First-principles data

formula & space group & case & theory & remark & net magnetic moment μ [μ_B/atom] & measured \\
\hline
MnNiTiO4 & Imma & - & LAK & not the ground state & 1.00 & - \\
HfZrV2S3Se5 & - & sheet & LDA & - & 0.09 & - \\
Heusler MnCo2Si & Fm-3m & (110) surface, 3.9 Å film & PBEsol & - & 1.11 & - \\
RuCo & R-3m & - & PBEsol & not the ground state; doubtful & 0.44 & - \\
D022 VPt3 & - & - & PBE & - & 0.15 & saturation moment per atom 0.025 μB (4.2 K, high-field magnetization to 150 kOe) \\
Fe5Co & Cmmm & - & PBEsol & - & 2.25 & - \\
CsCl-type CoSi (110) & - & 9.7 Å film & vdW-DF & - & 0.18 & - \\
CaMn2P2 (11-20) & P-3m1 & 3.7 Å film & r2SCAN & - & 1.40 & - \\
RhCo (11-20) & P-6m2 & 6.6 Å film & PBE & - & 1.39 & - \\
MnNiAs & F-43m & (110) surface, 4.0 Å film & PBE & - & 1.39 & - \\
CsCrAsPTe7 & P1 & - & LDA & - & 0.27 & - \\
B2 NiMn & Pm-3m & - & WC & - & 2.15 & - \\
VTiO4 (010) & Cmmm & 6.5 Å film & PBEsol & - & 0.17 & - \\
Ni3PtPd2Au2 & Fmm2 & - & PBE & - & 0.31 & - \\
BaMn2P2 & - & (101) film, about 7 Å thick & WC & - & 0.84 & - \\
Fe2CoNi2 & I4mm & (110) surface, 3.5 Å film & PBEsol & - & 1.83 & - \\
Mn2PAsS6 & Cm & - & LDA & - & 0.74 & - \\
Hf2CrN3 & Fmmm & - & PBE & - & 0.43 & - \\
CrTiZrN3 (010) & Imm2 & 8.8 Å film & PBEsol & - & 0.40 & - \\
NiAl & - & (110)-oriented film, about 14 Å thick, with Fe for the outermost Al & PBEsol & - & 0.51 & - \\
LaMn2Si2 (101) & I4/mmm & 7.5 Å film & PBE & - & 0.92 & - \\
Co3Ge2S2 & R-3m & - & PBEsol & - & 0.06 & - \\
Fe & - & (111)-oriented film, about 8 Å thick, with Co for the outermost Fe & PBEsol & doubtful & 1.72 & - \\
MnP & Pnma & - & WC & - & 0.64 & saturation moment per atom 0.65 μB (single crystal, 0 K) \\